Calculated properties

PBE+D3(BJ) run on 2H-SnS2 (space group P-3m1), +1.6% biaxial strain in the (0001) plane (remark: without LO-TO splitting) finished: highest Γ-point phonon frequency = 321 1/cm [expt.: unstrained SnS2 (P-3m1): highest zone-centre phonon 339 cm⁻¹ (single crystal, room-temperature far-infrared reflectivity)]
GW (G0W0 from PBE) run on LaBiS3 (space group P3m1), on the lattice of LaYS3 finished: calculated direct band gap = 2.059 eV
PBEsol run on indium vanadate-V finished: average volume per atom = 11.0 Å3/atom [expt.: InVO4 (Cmcm): volume 13.53 Å³/atom (diffraction)]
rSCAN run on ordered Zr₀.₅Ti₀.₅O₂ (space group P4̄m2, no. 115), under 12 GPa finished: calculated direct band gap = 2.914 eV [expt.: Zr0.5Ti0.5O2 (alloy, Pbcn) at ambient pressure: band gap 3.65 eV (diffuse reflectance at room temperature)]
r²SCAN run on zinc-blende ZnS (remark: without LO-TO splitting) finished: highest Γ-point phonon frequency = 276 1/cm [expt.: highest zone-centre phonon 278 cm⁻¹ (at 16 K, by Raman scattering)]
MACE-MPA-0 (machine-learned potential) run on CsCl-type TiCo finished: average volume per atom = 13.3 Å3/atom
r²SCAN run on B1 Si2 Ti6 (space group P6̄2m, no. 189), biaxially strained by -0.8% in the (0001) plane finished: average volume per atom = 14.4 Å3/atom [expt.: unstrained B1 Si2 Ti6 (P-62m): volume 14.86 Å³/atom (diffraction)]
PBE run on stannous fluoride (SnF₂) (space group P4₂/mnm, no. 136) finished: average volume per atom = 19.8 Å3/atom [expt.: SnF2 (P212121): volume 18.11 Å³/atom (diffraction)]
PBEsol run on Fe2 O6 Rb1 (space group Fd3̄m, no. 227) finished: average volume per atom = 12.3 Å3/atom
rSCAN run on lanthanum hexaboride (LaB₆) (space group Pm3̄m, no. 221) finished: N(E) within ~0.2 eV of EF = 0.125 states/eV per atom
PBE run on Co7 Fe2 Mn1 Pt2 (space group Pmm2, no. 25) finished: a-axis length = 3.673 Å, cell length b = 3.696 Å, unit-cell parameter c = 10.74 Å, volumetric mass density = 11.04 g/cm^3, mean nearest-neighbour distance = 2.513 Å, shortest Pt–neighbor distance in the first coordination shell = 2.593 Å
PET-MAD-S 1.6 (machine-learned potential) run on Ga1 In2 P3 (space group P3m1, no. 156) finished: polycrystalline shear modulus in the Voigt-Reuss-Hill approximation = 35.69 GPa, Hill-averaged Young's modulus = 91.19 GPa, elastic stiffness c11 = 120.8 GPa, elastic stiffness c12 = 44.67 GPa, elastic stiffness c13 = 36.14 GPa, elastic stiffness c33 = 139.5 GPa
CHGNet 0.3.0 (machine-learned potential) run on palladium dioxide (PdO₂) (space group I4₁/amd, no. 141), -1% strain applied along the [001] axis finished: average volume per atom = 13.0 Å3/atom
PBEsol run on antimony triselenide (Sb₂Se₃), two-dimensional structure, +1% in-plane biaxial strain finished: me* = 0.12 m0
PET-OMat-S (machine-learned potential) run on Cr1 Fe3 O6 (space group R3, no. 146), biaxially strained by -2% in the (0001) plane finished: energy difference ΔE with respect to the unstrained lattice = 9.142 meV atom⁻¹, half-trace of the in-plane stress tensor (compression negative) = -6.988 GPa
LDA run on ordered Sc₀.₅Ga₀.₅N (space group P4/mmm, no. 123), at the lattice parameters of ScInN₂ (remark: without LO-TO splitting) finished: highest Γ-point phonon frequency = 450 1/cm
rev-vdW-DF2 run on ordered GeS₀.₂₅Se₀.₅Te₀.₂₅ (space group Pm, no. 6) finished: hole conductivity effective mass (directional harmonic mean) = 0.526 m0
r²SCAN run on C5 Si3 Ti2 (space group R3m, no. 160), +1.6% strain applied along the [11̄00] axis finished: energy difference ΔE with respect to the unstrained lattice = 3.002 meV atom⁻¹, uniaxial stress σ (positive in tension) = 5.350 GPa
GFN1-xTB (tight binding) run on NiSi2 (space group Fm-3m), -1.5% uniaxial strain along [110] finished: lowest zone-center optical phonon frequency (negative if imaginary) = 137.3 1/cm
PET-OMat-S (machine-learned potential) run on Y3Al5N8 (space group Cm) finished: formation energy = -1.32 eV/atom
r2SCAN+rVV10 run on cesium lead bromide (CsPbBr₃) (space group Amm2, no. 38) finished: calculated direct band gap = 2.098 eV
PBE run on titanium dioxide (TiO₂) (space group P3₂21, no. 154) finished: average volume per atom = 20.2 Å3/atom [expt.: TiO2 (P42/mnm): volume 10.39 Å³/atom (300 K, diffraction)]
r2SCAN+rVV10 run on Al2 Hf1 O6 Sr1 (space group P4/mmm, no. 123) (remark: doubtful) finished: hole conductivity effective mass (directional harmonic mean) = 1.736 m0
PBE run on Bi2 Ge1 S2 Te2, two-dimensional structure, uniaxial strain εyy = +1.6%, y in-plane and ⊥ shortest lattice vector finished: energy difference ΔE with respect to the unstrained lattice = 0.997 meV atom⁻¹, σ2D (uniaxial, tensile positive) = 0.976 N/m